Computed values

Formula & Space group & Theory & Result & experimental value \\
\hline
IMgRbTe & P3m1, No. 156 & r²SCAN & calculated E$_g$ 3.06 eV & - \\
Li$_2$O & Fm-3m, No. 225 & PET-OMAD-S (machine-learned potential) & compression modulus 79 GPa & bulk modulus = 82 GPa (300 K, from elastic constants by inelastic neutron scattering) \\
RhSn2 & I4/mcm & HSE12s & lowest optical phonon frequency at Γ (imaginary shown as negative) 97.35 1/cm & - \\
KPH2 & Imm2 & r²SCAN & effective mass of electrons 0.63 m_e & - \\